* WIrTiAl [F-43m], on the lattice of NbIrTiAl: hybrid DFT (HSE06) theoretical band gap 0.00 eV
* tetragonal Ba2LaNbO6 (barium lanthanum niobium oxide) [I4/m, No. 87], -1.6% [100] uniaxial strain: revM11 theoretical band gap 10.23 eV
* monoclinic MgPb2SnSe4 (magnesium lead tin selenide) [C2/m, No. 12]: mBEEF (remark: doubtful: it includes the strain energy of another functional's geometry) energy of formation -0.64 eV per atom
* monoclinic ordered Ba0.2Ca0.8O [C2/m, No. 12]: DFT (r2SCAN) (remark: doubtful) mean lattice thermal conductivity at 300 K 2.917 W/(m K), mean lattice thermal conductivity at 300 K with a single isotope of each element 2.929 W/(m K)
* B7P2As3Sb2 [R3m], +3.6% biaxial strain in the (11-20) plane: PET-MAD-S 1.6 (machine-learned potential) energy relative to the unstrained cell 35.67 meV/atom, mean in-plane stress, positive in tension 10.41 GPa
* tetragonal CaMgZn2Ga intermetallic [I-4m2, No. 119]: rVV10 theoretical band gap 0.00 eV
* hexagonal ordered Mo0.5W0.5S2 [P-6m2, No. 187]: DD-r²SCANH theoretical band gap 1.31 eV [experiment: Mo0.5W0.5S2 (alloy, P63/mmc): band gap = 1.4 eV (photoluminescence at ambient conditions)]
* cubic gallium niobate (GaNbO4) [F-43m, No. 216]: SCAN+rVV10 mean electron mass 0.79 electron masses